Crystal	Symmetry	Theory	Mean atomic volume [A^3/atom]	measured
chalcopyrite BeSiN2	I-42d	PBEsol	8	BeSiN2 (Pna21): volume = 8.36 Å³/atom (diffraction)